DFT results

We ran r²SCAN on orthorhombic lead dioxide (PbO2) (No. 62) and found that its mass per unit volume is 8.99 g/cm3 and its atomisation energy per atom is 3.73 eV/atom. Experiment gives PbO2 (P42/mnm) a density of 9.37 g/cm³ (298 K) and a cohesive energy of 3.34 eV per atom (heats of formation).
When orthorhombic yttrium chloride (YCl3) (No. 63) is calculated with r2SCAN+D4, the cell volume per atom is 24 Å^3/atom. Measurements on YCl3 (C2/m) find a volume of 31.05 Å³/atom (diffraction).
When PbSb2O6-type calcium metaantimonate (No. 162) is calculated with a learned potential, on slabs that it relaxed and DFT didn't, the ⟨γ⟩_Wulff (MLIP-relaxed slabs, not DFT-relaxed) is 1.20 J m-2, the Wulff area fraction of the main facet family from slabs relaxed with a machine-learning potential but not with DFT is 84 %, the equilibrium morphology flatness from MLFF-optimised slabs without DFT re-optimisation is 1.39, the equilibrium crystal shape (ECS) elongation from MLFF-relaxed slabs without DFT relaxation is 1 and the sphericity of the equilibrium crystal shape from slabs relaxed with a machine-learning potential rather than DFT is 0.90.
When α-ScO(OH) (Pnma) is calculated with HSE06, the computed Eg is 6.5 eV.
When OV⁰ in 3C-SiC with side C+C+C at (−0.5, −0.5, +0.5)% strain is calculated with ΔSCF r2SCAN with Berry-phase dipoles, the Stark-effect dipole Δpz is -0.799 D.
We ran r²SCAN on monoclinic In3BrCl2 (No. 8) and found that its ΔEf is -0.9 eV/atom.
When Si: the Si(001) surface with 1 C and 2 H added, and 2 Si removed, structure 019b78 is calculated with PBEsol, the energy relative to the initial configuration is -0.93 eV.
We ran r²SCAN on orthorhombic Na2Sn2O3 (No. 26) and found that its mass per unit volume is 4.43 g/cm3, its E_hull (compound itself excluded from the hull) is 149 meV per atom and its atomisation energy per atom is 3.96 eV/atom.